At the PBEsol level, CaO (+1.2% axial strain in the [110] direction) shows an atomic volume of 13.6 A^3/atom. Experimentally, unstrained CaO (Fm-3m) has a volume of 13.91 Å³/atom (diffraction).
According to r²SCAN-L, Al5Ag (space group Pmma) has an atomic volume of 16.4 A^3/atom.
At the rev-vdW-DF2 level, Pd2S3 (space group R-3m) shows an atomic volume of 17.2 A^3/atom.
According to r2SCAN, La5Ag4Al (space group P4/mmm) has an atomic volume of 27.7 A^3/atom.